B2 AgLu
functional: GGA-PBEsol
elastic modulus C44: 45.97 GPa
intraband plasma frequency ω_p (isotropic average): 5.340 eV
orientation-averaged ρλ product: 12.09 10⁻¹⁶ Ω m²
Poisson's ratio (Hill): 0.311
polycrystalline longitudinal elastic wave velocity v_l: 3.494 km/s
transverse wave speed c_T in a polycrystalline solid: 1.830 km/s

Pd2YSi2 (space group I4/mmm)
functional: PET-OMAD-S (machine-learned potential)
elastic modulus C44: 71.65 GPa
Poisson's ratio (Hill): 0.326
polycrystalline longitudinal elastic wave velocity v_l: 5.340 km/s
transverse wave speed c_T in a polycrystalline solid: 2.712 km/s
Debye characteristic temperature from elastic data: 354.5 K

B2 TlCa
functional: GGA-PBEsol
elastic modulus C44: 31.86 GPa
Poisson's ratio (Hill): 0.272
polycrystalline longitudinal elastic wave velocity v_l: 2.941 km/s
transverse wave speed c_T in a polycrystalline solid: 1.647 km/s
Debye characteristic temperature from elastic data: 179.8 K

NbP (space group I41md)
functional: PET-OMAD-S (machine-learned potential)
elastic modulus C44: 91.18 GPa
Poisson's ratio (Hill): 0.276
polycrystalline longitudinal elastic wave velocity v_l: 6.753 km/s
transverse wave speed c_T in a polycrystalline solid: 3.757 km/s
Debye characteristic temperature from elastic data: 498.9 K
expt.: C44 109 GPa (tetragonal non-centrosymmetric, single crystal, 77 K, ultrasound pulse-echo)